Computed values

At the PBE+U level, AlB2-type HoB$_2$ ((0001) plane strained biaxially by +2%) (remark: doubtful: the cell isn't fully relaxed) shows a net magnetic moment μ of 1.35 Bohr magnetons per atom. As measured, unstrained HoB2 (P6/mmm) has a saturation moment per atom of 3.003 μB (single crystal, 2 K, SQUID magnetization at 5 T along the easy axis).
According to DFT-PBEsol, NiSn in Pm-3m (on the lattice of NiAl) has a net magnetic moment μ of 0.00 Bohr magnetons per atom.
According to DFT (r2SCAN), K$_2$MnCo$_2$O$_4$ in Cc has a net magnetic moment μ of 0.00 Bohr magnetons per atom.
According to DFT (r2SCAN), γ′-Fe$_4$C in Pm-3m has a net magnetic moment μ of 2.13 Bohr magnetons per atom.
According to DFT (r2SCAN), Fe3GaB in Pm-3m has a net magnetic moment μ of 1.21 Bohr magnetons per atom.
At the DFT-PBEsol level, Co in I4/mmm shows a net magnetic moment μ of 1.70 Bohr magnetons per atom. When Co (hcp, P63/mmc) is measured, the saturation moment per atom is 1.7 μB.
According to DFT (LDA), Fe$_3$Ni$_5$ in Pmm2 has a net magnetic moment μ of 1.35 Bohr magnetons per atom.
At the DFT-PBEsol level, VAg$_3$ in Pm-3m shows a net magnetic moment μ of 0.88 Bohr magnetons per atom.
At the DFT-PBEsol level, GeMn$_2$O$_4$ in Fd-3m (remark: not the ground state) shows a net magnetic moment μ of 1.40 Bohr magnetons per atom.
According to LAK, MoFeIn in I4mm (constrained to the MoFeAl lattice) has a net magnetic moment μ of 0.58 Bohr magnetons per atom.
According to DFT-PBEsol, CaMn$_2$As$_2$ in P-3m1 has a net magnetic moment μ of 0.00 Bohr magnetons per atom.
At the PBE+U level, β-CrPO$_4$ in Cmcm shows a net magnetic moment μ of 0.00 Bohr magnetons per atom.
At the optB88-vdW level, Fe$_2$PdPtNi$_4$ in Pmm2 shows a net magnetic moment μ of 1.15 Bohr magnetons per atom.
At the DFT-PBE level, FePd6Ag in P4/mmm shows a net magnetic moment μ of 0.61 Bohr magnetons per atom.
At the DFT (LDA) level, Mn2FeCuSb2 in R3m shows a net magnetic moment μ of 1.17 Bohr magnetons per atom.
According to DFT (r2SCAN), Ni$_2$TiO$_5$ in C2/c has a net magnetic moment μ of 0.25 Bohr magnetons per atom.
According to TPSS, triclinic CuWO$_4$ has a net magnetic moment μ of 0.17 Bohr magnetons per atom.
According to DFT (LDA), Fe$_3$Cu$_4$In in Pmmm (constrained to the Fe$_3$Rh$_4$In lattice) has a net magnetic moment μ of 1.02 Bohr magnetons per atom.
At the SCAN level, CdVO$_3$ in P4mm (constrained to the PbVO$_3$ lattice) shows a net magnetic moment μ of 0.19 Bohr magnetons per atom. In the lab, CdVO3 (Pnma) shows a net moment of 0.2 μB/atom (roughly, at 2 K, by SQUID magnetometry, on a polycrystal).
According to DFT (LDA), ScBiFe$_2$O$_6$ in R3 ((0001) plane strained biaxially by -1.5%) has a net magnetic moment μ of 0.59 Bohr magnetons per atom.
At the WC level, Mn$_6$AgZnN$_2$ in P4/mmm (uniaxial strain ∥ [110]: +3%) shows a net magnetic moment μ of 0.99 Bohr magnetons per atom.
At the vdW-DF-cx level, Mn$_3$CoSi$_4$ in R3 (-3% strain along the [0001] axis, no transverse cell relaxation) shows a net magnetic moment μ of 0.15 Bohr magnetons per atom.
At the DFT-PBE level, WReS4 in P-6m2 shows a net magnetic moment μ of 0.10 Bohr magnetons per atom.
According to vdW-DF-C09, WV$_3$O$_8$ in C2/m has a net magnetic moment μ of 0.41 Bohr magnetons per atom.
According to DFT-PBEsol, K$_2$CoTiO$_4$ in Pmm2 (at 4 GPa) (remark: doubtful) has a net magnetic moment μ of 0.03 Bohr magnetons per atom.
At the PW91 level, Fe$_3$Ge in Fm-3m shows a net magnetic moment μ of 1.29 Bohr magnetons per atom. Measurements on it find a saturation moment per atom of 1.323 μB (saturation magnetisation).
According to DFT (LDA), La4Al3FeO12 in Im-3m (+1.2% biaxial strain in the (001) plane) has a net magnetic moment μ of 0.25 Bohr magnetons per atom.
At the rVV10+U level, CdMnAsCl in P3m1 (on the lattice of CdZnAsCl) shows a net magnetic moment μ of 1.25 Bohr magnetons per atom.
At the AM05 level, B2 CoFe shows a net magnetic moment μ of 2.25 Bohr magnetons per atom. Experiment gives it a saturation moment per atom of 2.5 μB (0 K).
At the DFT-PBE level, PtCoNi$_2$B$_2$ in Fmm2 shows a net magnetic moment μ of 0.17 Bohr magnetons per atom.
According to DFT-PBE, FePt$_2$Ni in Pmmm (uniaxial strain ∥ [001]: -1.2%) has a net magnetic moment μ of 1.05 Bohr magnetons per atom.
At the DFT (r2SCAN) level, Ba$_3$Mn$_2$MoO$_9$ in P6$_3$/mmc shows a net magnetic moment μ of 0.53 Bohr magnetons per atom.